DFT results

monoclinic Ba2SrCaC4O12 (Pm) / r2SCAN / highest zone-centre vibration of the computed cell 1528 cm⁻¹ / energy of mixing from BaCaC2O6 and BaSrC2O6 in the P21/m structure 3.539 meV/atom
tetragonal PbSiGe6 (I-4), +1% biaxial strain in the (001) plane / HSE06 / volume 25 Å³/atom
orthorhombic ordered Mg0.4Cd0.6S (Imm2), +1% biaxial strain in the (100) plane / r2SCAN / static dielectric constant 8
monoclinic CdHg3Se2STe (Cm) / PBEsol / shear modulus (Hill average) 13.77 GPa / Young's modulus (Hill average) 37.84 GPa / highest zone-centre vibration of the computed cell 245.7 cm⁻¹ / energy of mixing from CdHg3Se3Te and CdHg3S3Te in the R3m structure 1.960 meV/atom / Poisson's ratio (Hill average) 0.374 / longitudinal speed of sound in a polycrystal 3.050 km/s
InGa2Al (Pmmm) / r2SCAN / volume 20 Å³/atom
tetragonal HfNb3P2 (I4mm) / WC / density of states within about 0.2 eV of the Fermi level 0.595 states/eV per atom
epsilon-indium monoselenide, +2.4% biaxial strain in the (0001) plane / rev-vdW-DF2 (remark: without LO-TO splitting) / highest zone-center phonon 210 cm-1 [lab value: unstrained InSe (P-6m2): highest zone-centre phonon = 226 cm⁻¹ (Raman scattering)]
33R-silicon carbide / PBEsol / lattice constant a 3.079 Å / lattice constant c 83.09 Å / density 3.221 g/cm³ / mean distance to the nearest neighbour 1.885 Å / shortest distance from C to its first shell of neighbours 1.884 Å / longest distance from C to its first shell of neighbours 1.894 Å [lab value: a = 3.08, c = 83.1 Å (33R); SiC (α (6H), P63mc): density = 3.2 g/cm³]
rhombohedral ScNbP2 (R3m) / PBEsol (remark: without LO-TO splitting) / highest zone-center phonon 407 cm-1
LaAgTe (P4/nmm), -0.75% uniaxial strain along [100] / r2SCAN / lattice constant c 8.980 Å / density 6.983 g/cm³ / mean distance to the nearest neighbour 3.210 Å / shortest distance from La to its first shell of neighbours 3.241 Å / longest distance from La to its first shell of neighbours 3.349 Å / mean transverse strain 0.291 %
trigonal Mg6Pd2Al (P-3m1) / HISS / density of states within about 0.2 eV of the Fermi level 0.223 states/eV per atom
hexagonal Hf4AuZnN2 (P-6m2) / r2SCAN+SOC / density of states within about 0.2 eV of the Fermi level 0.382 states/eV per atom